Simulation summary

Calculations on SnPt2Hf2 (P4/mbm) with r²SCAN yield a mean Bader charge (Hf) of 1.84 e, a mean Bader charge (Pt) of -1.78 e and a mean Bader charge (Sn) of -0.11 e.

With r2SCAN+rVV10, we obtain for UAgRbTe3 (Cmcm) a formation energy of -1.0 eV per atom.

Calculations on RhMgNa2F8 (Cmmm) with r2SCAN shifted to the HSE06 gap yield a refractive index at 589 nm (along a) of 1.59, a refractive index at 589 nm (along b) of 1.51 and a refractive index at 589 nm (along c) of 1.59.

Calculations on Al2EuBr8 (P2/c) with r2SCAN+rVV10 yield a calculated least direct gap of 1.63 eV.

With GW (G₀W₀@r2SCAN), we obtain for ordered GeSe0.5S0.5 (P21/m) a calculated band gap of 1.7 eV. When GeSe0.5S0.5 (alloy, Pnma) is measured, the band gap is 1.28 eV (optical absorption).

Calculations on Y2NaSbO6 (R3) with r²SCAN yield an energy above hull of 63 meV/atom, a cohesive energy of 5.70 eV/atom, a density of 5.11 g/cm³ and a formation energy with spin-orbit coupling of -2.802 eV/atom.

Calculations on Rb3HgMn2Cl9 (P-3m1) with HSE yield a calculated least direct gap of 2.85 eV and a calculated band gap with spin-orbit coupling of 2.78 eV.

With r²SCAN, we obtain for SnAu3Ba4 (Pmm2) a shear modulus of 12.0 GPa, a Young's modulus of 32.0 GPa, a Poisson ratio of 0.33, a density of 7.40 g/cm³, a hydrostatic bulk modulus of 32.2 GPa and a universal anisotropy index of 0.59.